Calculated properties

We ran r²SCAN on a trigonal AlFe₂Pt₃(0001) slab (P3̄m1, trigonal) and found that its surface energy per unit area is 1.4 J/m^2.

When orthorhombic AlSiTi (Cmcm, orthorhombic) is calculated with r²SCAN, the net magnetic moment μ is 0.0 Bohr magnetons per atom.

When CsLaNb2O7 (Pmc21) is calculated with HSE, the theoretical minimum direct energy gap is 3.75 eV and the theoretical electronic band gap Eg with SOC included is 3.71 eV.

We ran r2SCAN+U on a tetragonal AlCs₃Cu₂Mo₄O₁₆(110) slab (I4̄2d, tetragonal) (on: cation) and found that its cation-site CO adsorption energy is -1.15 eV, its cation-site H₂O adsorption energy is -0.66 eV and its ΔΔE_ads(CO − H₂O) at a metal/metalloid ion site is -0.49 eV.

When monoclinic AsFGeS₃ (C2/m, monoclinic) is calculated with HSE06+D3, the theoretical band gap is 2.9 eV.

We ran r2SCAN+rVV10 on a monoclinic AlAs₂NaSe₂Sr₃(001) slab (P2/m, monoclinic) and found that its surface energy per unit area is 0.6 J/m^2.

We ran DFT-LDA on orthorhombic MgN₂Si and found that its shear modulus G is 108 GPa and its E is 272 GPa. Measurements on it find a shear modulus of 113 GPa (powder) and a Young's modulus of 281 GPa (powder).

We ran HSE06+D3 on cinnabar HgTe and found that its net magnetic moment μ is 0.0 Bohr magnetons per atom.

When Cs on Ba's site in Ba2MgH6 (P-3m1) is calculated with the study of a defect (r2SCAN+rVV10, against HSE06's band edges), the dopant formation energy at mid-gap is 1.57 eV.

We ran r²SCAN on orthorhombic IrSiTb (Pnma, orthorhombic) and found that its crystallographic density Dx is 11.69 g/cm^3, its decomposition energy (negative if stable) is -14 meV atom⁻¹ and its total DOS at the Fermi energy is 0.36 per eV per atom.

When a V_N⁰ center in tetragonal BaHfN₂ (P4/nmm, tetragonal) is calculated with r²SCAN, the change in total cell magnetization due to one vacancy is 0.00 Bohr magnetons.

When a neutral Sn vacancy in NiSnSi2O6 (C2/c) (Sn-rich) is calculated with r2SCAN+U, the energy of formation is 2.3 eV.

We ran HSE on WP12O24 (P-1) and found that its theoretical band gap is 4.4 eV.

When Mg3Hf6N8 (P-3m1) is calculated with r²SCAN, the net magnetic moment μ is 0.0 Bohr magnetons per atom.

When triclinic Ga₅V₄O₁₆(PO₄)·H₂O (P1, triclinic) is calculated with DD-RSH-CAM with spin-orbit coupling, the theoretical band gap is 8.0 eV.

When triclinic CaNa₂O₇P₂ (P1̄, triclinic) is calculated with r²SCAN, the theoretical band gap is 5.8 eV.

We ran r²SCAN on tetragonal CoCuGa₂ (P4/mmm, tetragonal) and found that its maximum magnetic moment on an individual atom is 0.99 Bohr magnetons, its magnetization is 0.00 T, its magnitude of the spin polarization at the Fermi level is 0.00 % and its energy change from FM to the most stable non-FM ordering is -14.7 meV per magnetic atom.

We ran BEEF-vdW against the same mixture relaxed again on Be3AlN3 (P63/mmc) (compare: mixture) and found that its formation energy from competing phases (BEEF-vdW) is 82 meV atom⁻¹.

When trigonal As₁₆KSc₂₀Te₈ (P3̄m1, trigonal) is calculated with r²SCAN, the bulk modulus is 31 GPa.

We ran r²SCAN on tetragonal CuGa₁₁Hf₁₄Os₂₀ (I4̄, tetragonal) (NSP calculation) and found that its cell volume per atom is 16 Å3/atom.

When cubic B₆InNi₂₀Sn₂ (Fm3̄m, cubic) is calculated with r²SCAN, the crystallographic density Dx is 8.93 g/cm^3, the decomposition energy (negative if stable) is 5 meV atom⁻¹, the crystal binding energy relative to isolated atoms is 5.05 eV per atom and the total DOS at the Fermi energy is 0.56 per eV per atom.

When a trigonal B₄Hf₂N₃Sc₃(101̄2) slab (P3m1, trigonal) is calculated with r²SCAN, the surface energy per unit area is 2.6 J/m^2.

We ran HSE on PbO (P4/ncc) and found that its theoretical band gap is 2.7 eV. Measurements on PbO (tetragonal alpha-PbO (litharge), P4/nmm) find a band gap of 1.8 eV (single crystal, reflectivity).

We ran r²SCAN on orthorhombic B₆MoNi₂₀Zn₂ (Imm2, orthorhombic) (remark: the magnetic order is undecided) and found that its maximum magnetic moment on an individual atom is 0.30 Bohr magnetons, its magnetization is 0.04 T, its magnitude of the spin polarization at the Fermi level is 4 % and its energy change from FM to the most stable non-FM ordering is 0.0 meV per magnetic atom.

When CsNaCa6Si2As2 (P2/m) is calculated with r²SCAN, the net magnetic moment μ is 0.0 Bohr magnetons per atom.

We ran an optimally tuned hybrid (PBE-based) on rhombohedral BiI₂Li₄SbSr₂ (R3m, rhombohedral) and found that its optimally tuned αSR is 34.1 % and its Wannier function spread (tuning orbital) is 4.27 Å².

We ran r²SCAN on orthorhombic Ba₄O₁₀Ru₃ (Cmce, orthorhombic) and found that its crystallographic density Dx is 6.69 g/cm^3, its decomposition energy (negative if stable) is -13 meV atom⁻¹ and its crystal binding energy relative to isolated atoms is 5.43 eV per atom.

When tetragonal H₂LaNPd (P4/mmm, tetragonal) is calculated with r²SCAN, the crystallographic density Dx is 7.46 g/cm^3, the decomposition energy (negative if stable) is 100 meV atom⁻¹, the crystal binding energy relative to isolated atoms is 4.17 eV per atom and the total DOS at the Fermi energy is 0.18 per eV per atom.

When trigonal ClN₂NdSr₂ (P3̄m1, trigonal) is calculated with HSE (remark: 4f levels left out), the theoretical minimum direct energy gap is 1.99 eV and the theoretical electronic band gap Eg with SOC included is 1.96 eV.

We ran r²SCAN on a cubic LiPt₂Zn(111) slab (Fm3̄m, cubic) and found that its surface energy per unit area is 1.6 J/m^2.

We ran r²SCAN on a monoclinic Ge₂Pd₅(112̄) slab (C2/c, monoclinic) and found that its work function Φ is 4.8 eV.

We ran r2SCAN+rVV10 on a rhombohedral Br₃₁CoZr₁₆(011̄5) slab (R3m, rhombohedral) and found that its surface energy per unit area is 0.3 J/m^2.